| formula | symmetry | case | method | remark | result | experimental value |
|---|---|---|---|---|---|---|
| barium zirconium hafnium oxide Ba2ZrHfO6 | P4/mmm | started as P4mm | vdW-DF-cx | doubtful: it includes the strain energy of another functional's geometry | formation energy -3.7 eV/atom | - |
| scandium gallium aluminum oxide ScGaAl2O6 | Cm | - | MACE-MPA-0 (machine-learned potential) | - | shear modulus (Hill average) 75.57 GPa; Young's modulus (Hill average) 196.3 GPa; Poisson's ratio (Hill average) 0.299; longitudinal speed of sound in a polycrystal 8.075 km/s; transverse speed of sound in a polycrystal 4.323 km/s; elastic Debye temperature 649.0 K | - |
| HfWO4 | P4/mmm | - | PET-MAD-S 1.6 (machine-learned potential) | - | bulk modulus 274 GPa | - |
| Yb | Fm-3m | - | r2SCAN+D3(BJ) | - | volume 38 Å³/atom | Yb (P63/mmc): volume 41.63 Å³/atom (diffraction) |
| tantalum hafnium silicide TaHfSi2 | Pmmn | - | DFT-PBEsol | - | density of states within about 0.2 eV of the Fermi level 0.415 states/eV per atom | - |
| IrPtGeSi | P21/m | -3% uniaxial strain along [010] | DFT-PBEsol | - | longest distance from Pt to its first shell of neighbours 2.814 Å; mean transverse strain 0.975 % | - |
| ordered Si0.5Ge0.5 | P6_3/mmc | - | DFT-r2SCAN | doubtful: it includes the strain energy of another functional's geometry | formation energy 0.5 eV/atom | - |
| ordered Al0.5In0.5N | R-3m | - | PET-MAD-S 1.6 (machine-learned potential) | - | formation energy -0.6 eV/atom | - |
| 2H-WSe2 | P63/mmc | -0.75% biaxial strain in the (0001) plane | rev-vdW-DF2 | - | energy relative to the unstrained cell 1.662 meV/atom; mean in-plane stress, positive in tension -1.713 GPa | - |
| ordered K0.5Na0.5I | R-3m | - | DFT-PBEsol | - | volume 38 Å³/atom | - |
| NiO | Fm-3m | - | rVV10 | not the ground state | volume 10 Å³/atom | volume 9.08 Å³/atom (diffraction) |
| lead zirconium tin oxide Pb2ZrSnO6 | Fm-3m | on the lattice of Ba2ZrSnO6 | DFT-PBEsol | - | calculated band gap 2.4 eV | - |
| AlBNP | P-6m2 | -2% biaxial strain in the (0001) plane | LAK | - | calculated band gap 0.3 eV | - |
| TaNbCN | P3m1 | -2.4% uniaxial strain along [0001] | DFT-r2SCAN | - | volume 11 Å³/atom | - |
| titanium platinum sulfide TiPtS4 | P2/m | - | vdW-DF-cx | doubtful: it includes the strain energy of another functional's geometry | formation energy -1.1 eV/atom | - |
| HfZr3Ti2N6 | P-3m1 | +3% uniaxial strain along [11-20] | SevenNet-l3i5 (machine-learned potential) | - | volume 11 Å³/atom | - |
| rubidium calcium chloride Rb3Ca2Cl7 | I4/mmm | - | revPBE+D3(BJ) | - | formation energy -2.4 eV/atom | - |
| intermetallic MgLu2Al | Fm-3m | - | DFT-PBEsol | - | density of states within about 0.2 eV of the Fermi level 0.577 states/eV per atom; mean Fermi velocity 4.029 10⁵ m/s | - |
| zirconium oxide ZrO2 | I4_1/amd | on the lattice of TiO2 | SCAN | doubtful | hole mass (harmonic mean over directions) 0.898 m_e | - |
| Mo | - | +1.5% biaxial strain in the (001) plane | PET-OMat-S (machine-learned potential) | - | energy relative to the unstrained cell 10.29 meV/atom; mean in-plane stress, positive in tension 6.803 GPa | - |
| Zn2GeP2I2 | C2 | - | HSE06@PBE | - | calculated smallest direct gap 1.583 eV | - |
| t-HfO2 | - | -2% biaxial strain in the (001) plane | DFT-PBEsol | - | energy relative to the unstrained cell 17.79 meV/atom; mean in-plane stress, positive in tension -13.16 GPa | - |
| potassium lanthanum titanium oxide KLaTi2O6 | Fm-3m | on the lattice of KLaHf2O6 | DFT-PBE | - | bulk modulus 87 GPa | - |
| HfZrO4 | I41/a | +2.4% uniaxial strain along [001] | HSE06@PBE | - | calculated band gap 6.4 eV | - |
| magnesium titanium manganese oxide Mg2TiMnO6 | P4/mmm | - | AM05 | not the ground state; doubtful: it includes the strain energy of another functional's geometry | formation energy -2.2 eV/atom | - |
| strontium magnesium cobalt oxide Sr3MgCoO6 | R-3c | spins ferromagnetic | DFT-PBEsol | - | magnetic moment 0.1 μB/atom | - |
| ordered Sn0.5Ge0.5S | Pmn2_1 | +4.5% shear strain between [001] and [010] | GW (G0W0 from PBE) | - | calculated band gap 1.0 eV | - |
| Fe2P-type BaCl2 | - | - | PET-OMat-S+D3(BJ) (machine-learned potential) | - | volume 29 Å³/atom | BaCl2 (Fm-3m): volume 32.95 Å³/atom (diffraction) |
| cubic perovskite BaRuO3 | Pm-3m | +2% uniaxial strain along [111], other dimensions held | revPBE | doubtful | magnetic moment 0.4 μB/atom | unstrained BaRuO3 (3C cubic perovskite, Pm-3m): saturation moment per atom 0.16 μB |
| ordered Sn0.25Si0.25Ge0.5 | P3m1 | - | PET-OMat-S (machine-learned potential) | - | volume 26 Å³/atom | - |
| PbGeO2Te | I4mm | on the lattice of PbSnO2Te | rev-vdW-DF2 | - | density of states within about 0.2 eV of the Fermi level 0.553 states/eV per atom | - |
| aluminum hafnium titanium oxide Al4HfTiO10 | Amm2 | -1.2% biaxial strain in the (001) plane | DFT-PBEsol | - | volume 10 Å³/atom | - |